Formula & Symmetry & Case & Theory & Result & experiment \\
\hline
Al1 Ga3 N1 P3 & Cm & - & DFT (r2SCAN) & lattice parameter a 6.420 Å; unit-cell parameter b 3.709 Å; c 12.32 Å; crystallographic density Dx 3.943 g/cm^3; mean distance to the closest neighbouring atom 2.207 Å; average Ga nearest-neighbor distance 2.156 Å & - \\
ordered Mg0.125Cd0.75Zn0.125Se & I-4m2 & - & DFT (r2SCAN) & lattice parameter a 8.556 Å; c 12.10 Å & - \\
ordered Cd0.6Hg0.4Te & Cm & Cl atom occupying a Te lattice site (next to 4 Cd), 1 out of 15 & DFT (r2SCAN) & lattice parameter a 8.051 Å; unit-cell parameter b 23.13 Å; c 4.672 Å; average nearest-neighbor distance at the 4-coordinate dopant site 2.885 Å; per-atom volume change ΔV/V0 0.393 % & - \\
Ca2 Ge2 Ni1 Ru1 & P-4m2 & Co atom occupying a Ru lattice site, 1 out of 4 & DFT (r2SCAN) & lattice parameter a 4.138 Å; c 6.828 Å; average nearest-neighbor distance at the 4-coordinate dopant site 2.407 Å; per-atom volume change ΔV/V0 -0.398 % & - \\
Ru1 Ti2 & P4/mmm & - & DFT (r2SCAN) & lattice parameter a 3.068 Å; c 9.771 Å & - \\
S1 Se5 Zn6 & R3 & Cd atom occupying a Zn lattice site (site 4 of 4), 1 out of 24 & DFT (r2SCAN) & lattice parameter a 6.895 Å; c 19.61 Å; average nearest-neighbor distance at the 4-coordinate dopant site 2.607 Å; per-atom volume change ΔV/V0 1.021 % & - \\
Ti1 W4 & I4/m & - & DFT (r2SCAN) & lattice parameter a 7.085 Å; c 3.155 Å; crystallographic density Dx 16.42 g/cm^3; mean distance to the closest neighbouring atom 2.727 Å; shortest interatomic contact 2.718 Å & - \\
Al5 Nb1 Ti4 & Cm & Cd atom occupying an Al lattice site (next to 6 Al, 2 Nb and 4 Ti), 1 out of 15 & DFT (r2SCAN) & lattice parameter a 17.58 Å; unit-cell parameter b 2.909 Å; c 6.704 Å; average nearest-neighbor distance at the 12-coordinate dopant site 2.901 Å; per-atom volume change ΔV/V0 1.071 % & - \\
Ba2WO5 & Pnma & Ca substituting for W, 1 in 4 & DFT (r2SCAN) & lattice parameter a 7.577 Å; unit-cell parameter b 5.761 Å; c 11.63 Å; per-atom volume change ΔV/V0 3.359 % & - \\
Co2 Cu3 Pt1 & Pm & - & DFT (r2SCAN) & lattice parameter a 2.626 Å; unit-cell parameter b 4.294 Å; c 6.620 Å; crystallographic density Dx 11.43 g/cm^3; mean distance to the closest neighbouring atom 2.478 Å; mean nearest-neighbour (NN) distance of cobalt for a coordination number of 12 2.571 Å & - \\
Ce2 Cu2 Mg1 & P4/mbm & Ag atom occupying a Mg lattice site, 1 out of 6 & DFT (PBEsol) & lattice parameter a 7.643 Å; c 3.637 Å; average nearest-neighbor distance at the 14-coordinate dopant site 3.305 Å; per-atom volume change ΔV/V0 -0.610 % & - \\
4Hb-TaS2 & P63/mmc & Te atom occupying a Ta lattice site (site 1 of 2), with 25% tellurium & r2SCAN+D3(BJ) & lattice parameter a 3.417 Å; c 23.99 Å; average nearest-neighbor distance at the 6-coordinate dopant site 2.604 Å; per-atom volume change ΔV/V0 5.544 % & - \\
ordered Cd0.6Zn0.4Se0.2Te0.8 & F222 & - & DFT (r2SCAN) & lattice parameter a 6.272 Å; unit-cell parameter b 6.273 Å; c 31.64 Å & - \\
ordered GaAs0.5Sb0.5 & Pmn21 & Si atom occupying a Ga lattice site (next to 1 As and 3 Sb), 1 out of 16 & DFT (r2SCAN) & lattice parameter a 4.186 Å; unit-cell parameter b 8.371 Å; c 5.893 Å; average nearest-neighbor distance at the 4-coordinate dopant site 2.558 Å; per-atom volume change ΔV/V0 0.606 % & - \\
Fe4Cu3CdO12 & Im-3 & - & DFT (r2SCAN) & lattice parameter a 7.235 Å & - \\
ordered PtS0.4Se1.2Te0.4 & P1 & - & r2SCAN+D3(BJ) & lattice parameter a 3.752 Å; unit-cell parameter b 5.239 Å; c 16.36 Å & - \\
LaNi2In & Pmma & - & DFT (r2SCAN) & lattice parameter a 5.270 Å; unit-cell parameter b 4.104 Å; c 7.162 Å & - \\
Y2IrIn & P4/mmm & - & DFT (r2SCAN) & lattice parameter a 3.468 Å; c 7.758 Å & - \\
Al4 Co1 Ni2 Pt1 & I4/mmm & - & DFT (PBEsol) & lattice parameter a 5.878 Å; c 5.742 Å & - \\
Hf5 Te4 & I4/m & Mo atom occupying a Hf lattice site (12-fold site), with 6.67% molybdenum & DFT (r2SCAN) & lattice parameter a 10.61 Å; c 3.830 Å; average nearest-neighbor distance at the 12-coordinate dopant site 3.041 Å; per-atom volume change ΔV/V0 -1.110 % & - \\
wurtzite-stannite Cu2CdSiS4 & - & Br atom occupying a S lattice site (site 2 of 3), 1 out of 16 & hybrid DFT (HSE06) & lattice parameter a 7.639 Å; unit-cell parameter b 6.511 Å; c 6.424 Å; average nearest-neighbor distance at the 4-coordinate dopant site 2.640 Å; per-atom volume change ΔV/V0 2.467 % & - \\
α-As2Se3 & - & Hg atom occupying an As lattice site (site 1 of 2), 1 out of 16 & r2SCAN+D3(BJ) & lattice parameter a 4.325 Å; unit-cell parameter b 9.896 Å; c 12.96 Å; average nearest-neighbor distance at the 3-coordinate dopant site 2.592 Å; per-atom volume change ΔV/V0 0.050 % & - \\
ordered Zr0.25Ti0.75Se2 & - & nanosheet & DFT (r2SCAN) & lattice parameter a 7.267 Å; out-of-plane distance between the outermost atoms 3.074 Å & - \\
Y2RuFe3 & P63/mmc & Zr substituting for Y, 25% Zr & DFT (PBEsol) & lattice parameter a 4.997 Å; c 8.504 Å; average nearest-neighbor distance at the 16-coordinate dopant site 2.985 Å; per-atom volume change ΔV/V0 -1.976 % & - \\
Ti & P6/mmm & Sc substituting for Ti (14-fold site), 1 in 36 & DFT (r2SCAN) & lattice parameter a 4.577 Å; c 2.839 Å; average nearest-neighbor distance at the 14-coordinate dopant site 3.010 Å; per-atom volume change ΔV/V0 0.917 % & - \\
Y2GaTe & C2/c & - & DFT (r2SCAN) & lattice parameter a 4.366 Å; unit-cell parameter b 23.29 Å; c 4.174 Å & - \\
Bi2 O11 Ti4 & P-1 & S atom occupying an O lattice site (site 5 of 6), 1 out of 22 & hybrid DFT (HSE06) & lattice parameter a 14.85 Å; unit-cell parameter b 3.879 Å; c 10.26 Å; average nearest-neighbor distance at the 3-coordinate dopant site 2.352 Å; per-atom volume change ΔV/V0 5.337 % & - \\
MnGa & R-3m & - & DFT (PBEsol) & lattice parameter a 12.32 Å; c 7.624 Å & a = 12.605, c = 8.042 Å (single crystal, single-crystal X-ray diffraction) \\
Cd1 In2 O4 & I41/amd & Co atom occupying a Cd lattice site, 1 out of 4 & DFT (r2SCAN) & lattice parameter a 6.458 Å; c 9.140 Å; average nearest-neighbor distance at the 4-coordinate dopant site 2.056 Å; per-atom volume change ΔV/V0 -2.106 % & - \\
Hf1 Si6 Ta1 V1 & P2 & As atom occupying a Si lattice site (next to 1 Hf, 5 Si, 1 Ta and 3 V), 1 out of 24 & DFT (r2SCAN) & lattice parameter a 4.736 Å; unit-cell parameter b 6.557 Å; c 4.788 Å; average nearest-neighbor distance at the 10-coordinate dopant site 2.718 Å; per-atom volume change ΔV/V0 0.479 % & - \\
ordered Sn0.5Ge0.5Se0.75Te0.25 & Pm & Sb atom occupying a Te lattice site (3-fold site), 1 out of 4 & r2SCAN+rVV10 & lattice parameter a 9.175 Å; unit-cell parameter b 4.031 Å; c 11.40 Å; average nearest-neighbor distance at the 3-coordinate dopant site 2.737 Å; per-atom volume change ΔV/V0 -1.282 % & - \\
Hf1 Mo1 Ni6 & P-6m2 & Co atom occupying a Ni lattice site (site 1 of 2), 1 out of 18 & DFT (r2SCAN) & lattice parameter a 5.125 Å; c 4.240 Å; average nearest-neighbor distance at the 12-coordinate dopant site 2.558 Å; per-atom volume change ΔV/V0 -0.198 % & - \\